DFT results

rVV10 run on InBN2 in P-6m2 finished: lowest optical phonon frequency at Γ (imaginary shown as negative) = -277.0 cm^-1
SevenNet-0 (machine-learned potential) run on PbFe2SnO6 in P4/mmm finished: lowest optical phonon frequency at Γ (imaginary shown as negative) = -172.8 cm^-1
GGA-PBEsol run on Be2C in Fm-3m finished: lowest optical phonon frequency at Γ (imaginary shown as negative) = 652.9 cm^-1, ε∞ (isotropic average) = 7.003, n_avg (long-wavelength limit, mean over directions) = 2.646, birefringence (ne − no) = 0.000; vs measured: refractive index = 2.635
GFN1-xTB (tight binding) run on SiGe in P3m1, +2% uniaxial strain along [0001], other dimensions held finished: lowest optical phonon frequency at Γ (imaginary shown as negative) = 57.43 cm^-1
GFN1-xTB (tight binding) run on NbWS4, sheet finished: lowest optical phonon frequency at Γ (imaginary shown as negative) = 107.7 cm^-1
MACE-MPA-0 (machine-learned potential) run on ZnPbCl6 in R-3 finished: lowest optical phonon frequency at Γ (imaginary shown as negative) = 53.78 cm^-1
PET-OMat-S (machine-learned potential) run on Fe3CoPt3Ni5 in Pmm2 finished: lowest optical phonon frequency at Γ (imaginary shown as negative) = 78.17 cm^-1
r²SCAN run on tetragonal barium titanium oxide, +1% uniaxial strain along [100] finished: lowest optical phonon frequency at Γ (imaginary shown as negative) = -188.2 cm^-1
PET-MAD-S 1.6 (machine-learned potential) run on ZrV5CN5 in P3m1 finished: lowest optical phonon frequency at Γ (imaginary shown as negative) = 93.40 cm^-1
MACE-MPA-0 (machine-learned potential) run on Ti4S7Te in R3m finished: lowest optical phonon frequency at Γ (imaginary shown as negative) = 73.88 cm^-1
GGA-PBE run on NaSbF4 in R-3m finished: lowest optical phonon frequency at Γ (imaginary shown as negative) = -126.1 cm^-1, ε∞ (isotropic average) = 2.921
optB88-vdW run on Ti3AuC in Pm-3m finished: lowest optical phonon frequency at Γ (imaginary shown as negative) = 121.4 cm^-1
SevenNet-0 (machine-learned potential) run on TiFe3Ge8 in C222 finished: lowest optical phonon frequency at Γ (imaginary shown as negative) = -82.94 cm^-1
PET-MAD-S 1.6 (machine-learned potential) run on Ge4InBi3Te10 in Pm finished: lowest optical phonon frequency at Γ (imaginary shown as negative) = -86.08 cm^-1
revPBE run on SC16 gallium monoarsenide (remark: doubtful) finished: lowest optical phonon frequency at Γ (imaginary shown as negative) = 61.91 cm^-1
PBE+D3(BJ) run on GeSSe in P3m1 finished: lowest optical phonon frequency at Γ (imaginary shown as negative) = 139.9 cm^-1
SevenNet-l3i5 (machine-learned potential) run on Ti2WN3 in Immm finished: lowest optical phonon frequency at Γ (imaginary shown as negative) = -114.2 cm^-1
PBE+D3(BJ) run on B4N3As in P-6m2, on the lattice of B4N3P finished: lowest optical phonon frequency at Γ (imaginary shown as negative) = -644.9 cm^-1
PBE+D3(BJ) run on 4H-SnS2 in P63mc, +1.6% biaxial strain in the (0001) plane, other dimensions held finished: lowest optical phonon frequency at Γ (imaginary shown as negative) = 27.50 cm^-1, ε∞ (isotropic average) = 7.896; vs measured: unstrained SnS2 (P-3m1): electronic permittivity = 7.6 (in the basal plane)
SevenNet-0 (machine-learned potential) run on LuRbTe2 in I4/mcm finished: lowest optical phonon frequency at Γ (imaginary shown as negative) = 28.00 cm^-1
PET-MAD-S 1.6 (machine-learned potential) run on InGaN2 in Pmc21 finished: lowest optical phonon frequency at Γ (imaginary shown as negative) = 92.64 cm^-1
SevenNet-0 (machine-learned potential) run on CuZn3O4 in Imm2 (remark: doubtful: it relaxed to a cell whose proportions differ from the given one's by over 8%) finished: lowest optical phonon frequency at Γ (imaginary shown as negative) = 53.13 cm^-1
SevenNet-0 (machine-learned potential) run on MgZnHf2O6 in R3 finished: lowest optical phonon frequency at Γ (imaginary shown as negative) = 106.4 cm^-1
PET-MAD-S 1.6 (machine-learned potential) run on Ge7C in P3m1 finished: lowest optical phonon frequency at Γ (imaginary shown as negative) = 52.25 cm^-1